Simulation summary

HISS run on orthorhombic Sc-Ta-Ru compound ScTa2Ru (space group Immm), (0 1 0) surface plane, 4.5 Å film finished: calculated band-gap energy = 0.0 eV
PBEsol+DMFT run on Ge4 Mn1 Se5, (100)-oriented slab, about 9 Å thick, with Sn for the outermost Ge finished: calculated band-gap energy = 1.1 eV
r2SCAN run on Ir5Al6 (space group Immm) finished: calculated band-gap energy = 0.0 eV
HSE06 run on tetragonal Zr-Mo compound Zr5Mo (space group P4/mmm), (1 1 0) surface plane, 7.0 Å film finished: calculated band-gap energy = 0.0 eV
HSE06 run on BaCaZn (space group P4/mmm), (110) surface, 5.5 Å film finished: calculated band-gap energy = 0.0 eV
r2SCAN run on trigonal sodium lithium lanthanum phosphide NaLi2LaP2 (space group P-3m1), (11-20) surface plane, 10.7 Å film finished: calculated band-gap energy = 1.3 eV
r2SCAN+D4 run on orthorhombic ordered Hg0.6Zn0.4Se0.2Te0.8 (space group Imm2) (remark: doubtful: the gap is so narrow that the bands may be crossed or inverted) finished: calculated band-gap energy = 0.1 eV
HISS run on tetragonal Ta-Zn compound TaZn8 (space group I4/mmm), (1 0 0) surface plane, 8.2 Å film finished: calculated band-gap energy = 0.0 eV
HSE06 run on monoclinic Ca1 O5 Ru2 S1 (space group Cm) finished: calculated band-gap energy = 0.0 eV
evGW0@r2SCAN run on tetragonal ordered GaAs0.5Sb0.5 (space group I-42d), (1 1 0) surface plane, 6.3 Å film finished: calculated band-gap energy = 1.1 eV; vs experiment: bulk GaAs0.5Sb0.5 (alloy, F-43m): band gap 0.81 eV
HSE06 run on tetragonal manganese gallium germanide MnGaGe (space group I4/mmm), (0 0 1) surface plane, 11.5 Å film finished: calculated band-gap energy = 0.0 eV
HSE06 run on monoclinic Ge1 Mg1 N2 (space group P21/c) finished: calculated band-gap energy = 3.9 eV; vs experiment: Ge1 Mg1 N2 (Pna21): band gap 4.28 eV (film, optical transmittance)
HISS run on monoclinic lanthanum cobalt germanide La3Co2Ge4 (space group C2/m), (0 1 0) surface plane, 6.2 Å film finished: calculated band-gap energy = 0.0 eV
PBEsol run on La3Co (space group Pnma), (001) surface, 16.2 Å film finished: calculated band-gap energy = 0.0 eV; vs experiment: bulk La3Co (D0_11, Pnma): band gap 0 eV (a metal, no gap)
r2SCAN50 run on orthorhombic rubidium titanium antimonide Rb2TiSb2 (space group Ibam) finished: calculated band-gap energy = 2.7 eV
HSE06 run on NiCuTe (space group F-43m), (110) surface, 4.1 Å film finished: calculated band-gap energy = 0.0 eV
HSE06 run on monoclinic lead mercury sulfide Pb2HgS3 (space group C2/m) finished: calculated band-gap energy = 1.2 eV
r2SCAN run on SiGe2N4 (space group P21/m), (010) surface, 6.0 Å film finished: calculated band-gap energy = 1.8 eV
PBEsol+DMFT run on trigonal potassium chromium sulfide KCrS2 (space group P-3m1), (10-10) surface plane, 9.3 Å film finished: calculated band-gap energy = 0.8 eV
HSE06 run on Ag2CdSiSTe3 (space group P1) finished: calculated band-gap energy = 1.0 eV
PBEsol run on monoclinic Ta-Mo compound Ta3Mo (space group C2/m), (1 0 0) surface plane, 4.6 Å film finished: calculated band-gap energy = 0.0 eV
HISS run on tetragonal Hf-Zn-In compound Hf2ZnIn (space group P4/mmm), (1 1 0) surface plane, 4.3 Å film finished: calculated band-gap energy = 0.0 eV
vdW-DF-cx run on monoclinic Co-Cu compound Co2Cu5 (space group C2/m) finished: calculated band-gap energy = 0.0 eV
HSE06 run on BiInF6 (space group R-3) finished: calculated band-gap energy = 5.6 eV